| Crystal | Space group | Case | Functional | Remark | Result | measured |
|---|---|---|---|---|---|---|
| titanium vanadium tantalum carbide Ti2VTa2C5 | R-3m | +1.5% biaxial strain in the (0001) plane | GGA-PBEsol | doubtful: the k-mesh, or the interpolation on it, may be too coarse | density of states N(E) averaged over approximately EF ± 0.2 eV 0.365 states/eV per atom | - |
| Ru2PtNi | P4/mmm | -2.4% uniaxial strain along [100] | GGA-PBE | - | density of states N(E) averaged over approximately EF ± 0.2 eV 1.690 states/eV per atom; average electron speed at the Fermi level 2.971 10⁵ m/s; ΔE vs. the undeformed cell 7.059 meV atom⁻¹; longitudinal stress in uniaxial tension (+) or compression (−) -6.559 GPa | - |
| stishovite (SiO2) | P4_2/mnm | at 2 GPa | HSE06@PBE | - | calculated lowest direct band-gap energy E_dir 7.631 eV | SiO2 (P42/mnm) at ambient pressure: optical gap = 8.75 eV (single crystal, 290 K, optical absorption threshold) |
| In4AlBAs6 | C222 | - | PET-OMAD-S (machine-learned potential) | - | bulk modulus B 64 GPa | - |